First-principles data

Within GGA-PBE, Ir2PtNiSi4 [Pm] is found to have an E_form of -0.64 eV per atom.

N2 Sc1 Y1 [P3m1] was studied in MACE-MPA-0 (machine-learned potential), where its lowest optical phonon frequency at Γ (imaginary shown as negative) equals 87.53 cm⁻¹.

Within GGA-PBEsol, Ag2 Sn2 Sr1 Zr1 [R3m] (biaxial ε∥ = +0.8%, (0001) plane) is found to have an atomic volume of 25.0 Å³/atom.

Experiment gives ZnS (F-43m) a band gap of 3.7 eV (zinc blende). Within GW (G0W0@PBE), zinc-blende ZnS is found to have a calculated bandgap of 3.33 eV.

Al1 As1 Ga1 N1 [P3m1] was studied in PET-OMat-S (machine-learned potential), where its atomic volume equals 17.0 Å³/atom.

Within HSE, Bi1 Na1 Te2 [R-3m] is found to have a calculated minimum direct band gap of 1.822 eV.

In experiments on GaP (P63mc), the band gap is 2.19 eV (nanostructure, film, 10 K, photoluminescence excitation). Within GW (G0W0@PBE), wurtzite GaP [P63mc] is found to have a calculated minimum direct band gap of 2.244 eV.

Within GGA-PBEsol, monoclinic ZrO2 (biaxial ε∥ = +1.5%, (001) plane) (remark: doubtful) is found to have a harmonic average of the effective mass of holes over crystal directions of 2.540 m_0.

ordered Rb0.5K0.5Ag [Fm-3m] (at a pressure of 2 GPa) was studied in GGA-PBE, where its atomic volume equals 32.7 Å³/atom.

Within GGA-PBE, ordered Ge0.25Si0.75O2 [Cmmm] (biaxial ε∥ = +3%, (001) plane) is found to have an electron effective mass m* of 0.39 m_0.

Al5 As6 Ga1 [Pmm2] was studied in SCAN, where its calculated bandgap equals 1.72 eV.

Within DFT-LDA, Se [Pmma] (+1.5% biaxial strain in the (010) plane, other dimensions held) is found to have a density of states N(E) averaged over approximately EF ± 0.2 eV of 0.526 states/eV per atom.

ordered Hf0.5Zr0.5NbO4 [Amm2] (biaxial ε∥ = -2%, (001) plane) was studied in r²SCAN (remark: doubtful: the average over energy may be far from the value at the Fermi level itself, and can even change the other way), where its density of states N(E) averaged over approximately EF ± 0.4 eV equals 0.585 states/eV per atom.

C5 Hf4 W1 [R-3m] was studied in BLYP, where its density of states N(E) averaged over approximately EF ± 0.2 eV equals 0.203 states/eV per atom.

MnTe [P63/mmc] (+3.6% biaxial strain in the (0001) plane, other dimensions held) was studied in GGA-PBEsol (remark: doubtful), where its density of states N(E) averaged over approximately EF ± 0.2 eV equals 0.091 states/eV per atom and its strain energy equals 18.40 meV per atom.

Mo3 N4 Ta1 [R-3m] was studied in PET-OMat-S (machine-learned potential), where its elastic stiffness c44 equals 132.1 GPa, its polycrystalline Poisson's ratio ν (Hill average) equals 0.401, its longitudinal acoustic velocity (polycrystalline average) equals 6.190 km/s, its transverse elastic wave velocity in the polycrystal equals 2.520 km/s and its Debye temperature derived from elastic moduli equals 389.4 K.

Within GGA-PBEsol, Al4 Co2 Ni1 [Cm] is found to have an E_form of -0.46 eV per atom.

Within PBE+D3(BJ), ordered W0.25Mo0.75Te2 [Pm] (biaxial ε∥ = -1%, (001) plane) is found to have a maximum distance from W to its first-shell neighbors of 2.837 angstrom and a strain along the (001) plane normal of 1.226 %.

Within HSEsol, In1 Li1 O2 [R-3m] is found to have a calculated minimum direct band gap of 3.280 eV.

Within r²SCAN, antiferrodistortive EuTiO3 is found to have a maximum local spin moment of 6.595 Bohr magnetons.

Within GGA-PBE, ordered In0.25Sc0.5Al0.25N [P3m1] is found to have an electron effective mass m* of 0.29 m_0.

ordered TiPtGe0.5Si0.5 [P-4m2] was studied in DFT-LDA, where its calculated bandgap equals 0.87 eV.

CoTe [P63/mmc] was studied in GGA-PBE, where its atomic volume equals 17.8 Å³/atom.

Within PET-OMAD-S (machine-learned potential), AuZn3 [Pm-3m] is found to have a lowest optical phonon frequency at Γ (imaginary shown as negative) of 85.55 cm⁻¹.